Calculated properties

Formula & Space group & Case & Functional & Result & lab value \\
\hline
La2ScYO6 & P4/mmm & - & PBE & formation energy -3.17 eV atom⁻¹ & - \\
tetragonal GaBSb2 & P-4m2 & - & LDA & atomic volume 22.1 Å^3/atom & - \\
orthorhombic Mn2CrCo & Pmm2 & - & PET-OMat-S (machine-learned potential) & VRH shear modulus G 99.39 GPa; E_Hill 260.3 GPa; νH 0.310; polycrystalline longitudinal elastic wave velocity vl 6.503 km/s; isotropic aggregate VS 3.415 km/s; elastic Debye temperature θD 515.1 K & - \\
rhombohedral gallium monosulfide & R-3m & - & PBE+D3(BJ) & ρ_calc 3.915 g cm⁻³; average nearest-neighbour interatomic distance 2.344 angstrom; cell parameter a 3.601 angstrom; cell parameter along the c axis 23.07 angstrom; closest interatomic contact involving gallium 2.344 angstrom & a = 3.605, c = 23.45 Å (3-layer polytype, powder X-ray diffraction); GaS (hexagonal (lamellar), P63/mmc): density 3.86 g/cm³ \\
orthorhombic HfWTi2O8 & Cmmm & under uniaxial strain of -3% in the [100] direction, other dimensions fixed & PBEsol & net spin moment 0.00 μ_B/atom & - \\
H4FeNiO4 & P2/m & - & rVV10 & atomic volume 8.2 Å^3/atom & - \\
hcp Cu & P63/mmc & -1.2% biaxial strain in the (11-20) plane & GFN1-xTB (tight binding) & atomic volume 13.9 Å^3/atom & unstrained Cu (Fm-3m): volume 11.81 Å³/atom (diffraction) \\
cubic CuTi2S4 & - & - & PBE & formation energy -1.17 eV atom⁻¹ & - \\